When hexagonal AlW₂N [P6₃/mmc, hexagonal] is calculated with r²SCAN, the average DOS within approximately ±0.4 eV of the Fermi level is 0.481 states/eV per atom.
We ran GGA-PBE on a neutral Pt vacancy in ZrPtSi2 [Pmn21] (32-atom cell) and found that its average DOS within approximately ±0.4 eV of the Fermi level is 0.356 states/eV per atom.
When a nanosheet of NbSSe is calculated with rSCAN, the average DOS within approximately ±0.4 eV of the Fermi level is 0.544 states/eV per atom.
We ran GGA-PBE on Pt substituting for Fe in C15 HfFe2 [Fd-3m] (1 in 16) and found that its average DOS within approximately ±0.4 eV of the Fermi level is 0.842 states/eV per atom, its spin polarization near the Fermi level is -18.50 %, its total spin magnetic moment of the cell is 25.07 μB and its maximum local spin moment is 1.956 μB.
We ran r²SCAN on Sb on the Si site in rhombohedral Ge₂SiC [R3m, rhombohedral] (1 in 7) and found that its average DOS within approximately ±0.4 eV of the Fermi level is 0.153 states/eV per atom.
We ran r²SCAN on the neutral Ta vacancy in orthorhombic TaTiSi₄ [F222, orthorhombic] (36-atom cell) and found that its average DOS within approximately ±0.4 eV of the Fermi level is 0.311 states/eV per atom.
We ran LAK on Al on the Ge site (next to 4 Ge) in tetragonal ordered Ge₀.₇₅Sn₀.₂₅ [P4̄m2, tetragonal] (4.17% Al) (remark: doubtful: the k-mesh, or the interpolation on it, may be too coarse) and found that its average DOS within approximately ±0.4 eV of the Fermi level is 0.155 states/eV per atom.
We ran GFN1-xTB (tight binding) on neutral Si on the C site in cubic Si₄Ge₃C [P4̄3m, cubic] (32-atom cell) and found that its average DOS within approximately ±0.4 eV of the Fermi level is 0.097 states/eV per atom.
When the neutral Ru vacancy in hexagonal RuW [P6̄m2, hexagonal] (36-atom cell) is calculated with GGA-PBEsol, the average DOS within approximately ±0.4 eV of the Fermi level is 0.865 states/eV per atom.
We ran GGA-PBEsol on monoclinic TiBe₃ [C2/m, monoclinic] and found that its average DOS within approximately ±0.4 eV of the Fermi level is 0.531 states/eV per atom, its spin polarization near the Fermi level is -7.53 % and its maximum local spin moment is 0.590 μB.
In the lab, Ni0.5Pt0.5 (alloy, Fm-3m) shows an ordered moment of 0.28 μB (for Ni, magnetic diffuse neutron scattering). We ran GGA-PBEsol on L10 PtNi and found that its average DOS within approximately ±0.4 eV of the Fermi level is 1.457 states/eV per atom, its spin polarization near the Fermi level is -34.91 %, its maximum local spin moment is 0.674 μB, its directionally averaged bare plasma frequency is 7.065 eV, its intraband plasma frequency ωp (E ∥ ab) is 7.184 eV and its c-axis Drude plasma frequency is 6.819 eV.
When CsCl-type CoTi is calculated with GGA-PBE, the average DOS within approximately ±0.4 eV of the Fermi level is 0.938 states/eV per atom, the spin polarization near the Fermi level is 32.56 % and the maximum local spin moment is 0.976 μB.
When delta-MoN [P63mc] is calculated with rVV10, the average DOS within approximately ±0.4 eV of the Fermi level is 0.403 states/eV per atom.
We ran rev-vdW-DF2 on a neutral S interstitial in NbPtSSe3 [P3m1] (24-atom cell) and found that its average DOS within approximately ±0.4 eV of the Fermi level is 0.344 states/eV per atom.
When the neutral S vacancy in 1T-TiS₂ (under +3% of biaxial strain in the (0001) plane, 27-atom cell) is calculated with PBE+D3(BJ), the average DOS within approximately ±0.4 eV of the Fermi level is 0.371 states/eV per atom.
When rhombohedral GeCSi₆ [R3, rhombohedral] is calculated with r²SCAN, the average DOS within approximately ±0.4 eV of the Fermi level is 0.113 states/eV per atom.
We ran GGA-PBEsol on the neutral Si vacancy in hexagonal TaSiC₂ [P6₃mc, hexagonal] (32-atom cell) and found that its average DOS within approximately ±0.4 eV of the Fermi level is 0.342 states/eV per atom.
When hexagonal ZrBe₅ [P6/mmm, hexagonal] is calculated with LDA, the average DOS within approximately ±0.4 eV of the Fermi level is 0.247 states/eV per atom.
We ran r²SCAN on P substituting for C (next to 3 Si and 1 Sn) in Sn2Si3C4Ge [P3m1] (1 in 16) and found that its average DOS within approximately ±0.4 eV of the Fermi level is 0.093 states/eV per atom.
We ran GGA-PBE on orthorhombic ordered Hf₀.₅Ti₀.₅Si₂ [Amm2, orthorhombic] (under -2.4% of biaxial strain in the (010) plane (on the ordered crystal's own axes)) and found that its average DOS within approximately ±0.4 eV of the Fermi level is 0.289 states/eV per atom.
We ran GGA-PBEsol on the neutral Ge vacancy (site 2 of 2) in trigonal Si₃CGe₂ [P3m1, trigonal] (24-atom cell) and found that its average DOS within approximately ±0.4 eV of the Fermi level is 0.246 states/eV per atom.
We ran WC on hexagonal CuCaP [P6₃/mmc, hexagonal] (remark: doubtful: the average over energy may be far from the value at the Fermi level itself, and can even change the other way) and found that its average DOS within approximately ±0.4 eV of the Fermi level is 0.211 states/eV per atom.
When a neutral In-on-P antisite in rock-salt InP [Fm-3m] (32-atom cell) is calculated with PBE+D3(BJ), the average DOS within approximately ±0.4 eV of the Fermi level is 0.372 states/eV per atom.
When rutile-type IrO₂ (under +0.75% of biaxial strain in the (001) plane) is calculated with MS2, the average DOS within approximately ±0.4 eV of the Fermi level is 0.478 states/eV per atom.